At the HSE06 level, V3Pt (Pm-3m) (remark: doubtful: it includes the strain energy of another functional's geometry) shows a formation energy of -0.28 eV/atom.
According to r2SCAN, Ir2Ni2GeSi (P4mm) has a single-crystal elastic constant C33 of 389.1 GPa, a single-crystal elastic constant C44 of 53.10 GPa, a Poisson's ratio from the Hill-averaged bulk and shear moduli of 0.380, a longitudinal sound velocity v<sub>l</sub> (polycrystalline) of 5.005 km/s, a transverse wave speed c<sub>T</sub> in a polycrystalline solid of 2.205 km/s and a Debye temperature from elastic wave velocities of 317.6 K.
At the HSE06 level, Li<sub>2</sub>TaBiO<sub>6</sub> (No. 146) shows a theoretical direct band gap of 3.176 eV and a median optical excitation energy of 7.524 eV.
According to PBEsol, BaIrAlO<sub>6</sub> (No. 162) has a V/N of 14.1 Å³/atom.
At the optB86b-vdW level, NbS (No. 187) (remark: doubtful: it includes the strain energy of another functional's geometry) shows a formation energy of -1.11 eV/atom.
At the PBEsol level, LuSe<sub>2</sub> (No. 59) shows a V/N of 21.1 Å³/atom.
According to PBEsol, KAgHgS<sub>2</sub> (No. 12) has a formation energy of -0.49 eV/atom.
At the SCAN+rVV10 level, Na<sub>2</sub>ScCrO<sub>4</sub> (No. 10) shows a maximum site-projected spin moment of 2.824 μB.
According to HSE06, NaFeSb<sub>2</sub>O<sub>6</sub> (No. 146) (remark: not the ground state) has a total magnetic moment per atom of 0.50 μB per atom.
According to PBEsol, InAl<sub>5</sub>As<sub>3</sub>P<sub>3</sub> (No. 156) (remark: doubtful) has a mean electronic dielectric constant ε<sub>∞</sub> of 9.504 and a directionally averaged long-wavelength refractive index of 3.083.
According to HISS+SOC, Ta<sub>4</sub>Os (No. 87) has a theoretical electronic band gap of 0.00 eV.
According to SCAN, CaAgZnSi2 (I-4m2) has a N(E) within ~0.2 eV of E<sub>F</sub> of 0.189 states/eV per atom.
At the PBEsol+DMFT level, Ni<sub>3</sub>PtCu<sub>3</sub> (No. 160) shows a maximum dynamically screened moment of a d shell in the paramagnetic state of 0.412 μB, a largest equal-time local magnetic moment of any d shell of 1.037 μB and a quasiparticle mass enhancement of 2.188.
According to GW (G₀W₀@HSE06), TiSn<sub>2</sub>O<sub>6</sub> (No. 162) (on the lattice of ZrSn2O6) has a theoretical electronic band gap of 3.83 eV.
According to TPSS, MoAg (Pmma) (remark: doubtful: it includes the strain energy of another functional's geometry) has a formation energy of 0.51 eV/atom.
At the vdW-DF-cx level, Ca<sub>2</sub>GeO<sub>4</sub> (No. 139) (at 16 GPa) shows a V/N of 10.8 Å³/atom. Experimentally, Ca2GeO4 (Pnma) at ambient pressure has a volume of 14.46 Å³/atom (295 K, diffraction).
According to BLYP, TaNb2W4Mo (R-3m) has a N(E) within ~0.2 eV of E<sub>F</sub> of 0.509 states/eV per atom.
According to PBEsol+DMFT, Pd<sub>6</sub>SbTe<sub>2</sub> (No. 107) (+1% biaxial strain in the (001) plane, other dimensions held) has a maximum dynamically screened moment of a d shell in the paramagnetic state of 0.023 μB, a largest equal-time local magnetic moment of any d shell of 0.723 μB and a quasiparticle mass enhancement of 1.040.
According to HSE06+D3, C6H12Te2 (P-1) has a density ρ of 2.380 g/cm3, a nearest-neighbor distance averaged over all atoms of 1.206 Å, an a of 4.555 Å, a length of lattice vector b of 10.14 Å, a c-axis lattice parameter of 11.47 Å and an average first-shell bond length around the Te site of 2.061 Å.
At the PBEsol level, FeCo<sub>4</sub>Pt<sub>6</sub>Rh (No. 25) shows a theoretical electronic band gap of 0.00 eV.
At the PBEsol level, Al<sub>6</sub>PAs<sub>5</sub> (No. 146) shows a Debye temperature from elastic wave velocities of 392.4 K.
According to HSE06, Ba<sub>3</sub>HfTi<sub>2</sub>O<sub>9</sub> (No. 38) (-0.75% biaxial strain in the (010) plane) has a theoretical direct band gap of 4.209 eV.
According to r2SCAN, K<sub>4</sub>Co<sub>7</sub>O<sub>16</sub> (No. 4) has a density ρ of 4.110 g/cm3, a nearest-neighbor distance averaged over all atoms of 1.906 Å, a length of lattice vector b of 9.354 Å, a ∠(a, c) of the conventional cell of 90.19 ° and an average first-shell bond length around the K site of 2.599 Å.
According to MACE-MPA-0 (machine-learned potential), YSc<sub>2</sub>InN (No. 123) (+3% biaxial strain in the (100) plane) has a V/N of 20.2 Å³/atom.
At the r2SCAN level, Zr<sub>4</sub>MoGe<sub>3</sub> (No. 140) shows a V/N of 18.5 Å³/atom.
At the PET-OMat-S (machine-learned potential) level, Fe<sub>3</sub>Ir (No. 123) shows a bulk elastic modulus of 181 GPa.
According to HSE06, BaSrSbI (No. 160) has a theoretical direct band gap of 1.906 eV, a Hill-averaged shear modulus G<sub>H</sub> of 12.20 GPa, an E<sub>Hill</sub> of 30.81 GPa, a single-crystal elastic constant C11 of 42.50 GPa, a single-crystal elastic constant C12 of 14.35 GPa and a single-crystal elastic constant C13 of 13.64 GPa.
According to r2SCAN, Hf<sub>4</sub>N<sub>3</sub> (No. 166) has a density ρ of 13.66 g/cm3, a nearest-neighbor distance averaged over all atoms of 2.245 Å, an a of 3.203 Å, a c-axis lattice parameter of 31.01 Å and an average first-shell bond length around the Hf site of 2.260 Å. When Hf4N3 (R-3m) is measured, a = 3.214, c = 31.12 Å (ζ, X-ray powder diffraction).
At the PBEsol level, EuFCl (No. 129) (+2% uniaxial strain along [001], other dimensions held) shows a maximum site-projected spin moment of 6.675 μB, an energy relative to the unstrained structure of 1.342 meV/atom and a uniaxial stress (+ tensile, − compressive) of 1.564 GPa.
According to WC, Nb<sub>3</sub>Al<sub>2</sub>Mo<sub>4</sub> (No. 164) has a N(E) within ~0.2 eV of E<sub>F</sub> of 0.661 states/eV per atom.
According to MACE-MPA-0 (machine-learned potential), RhAg3Pd2 (P4/mmm) has a Hill-averaged shear modulus G<sub>H</sub> of 39.71 GPa, an E<sub>Hill</sub> of 106.7 GPa, a single-crystal elastic constant C11 of 182.5 GPa, a single-crystal elastic constant C12 of 55.32 GPa, a single-crystal elastic constant C13 of 98.62 GPa and a single-crystal elastic constant C33 of 148.5 GPa.
At the AM05 level, YIr<sub>3</sub>Si<sub>2</sub> (No. 191) shows a N(E) within ~0.2 eV of E<sub>F</sub> of 0.313 states/eV per atom.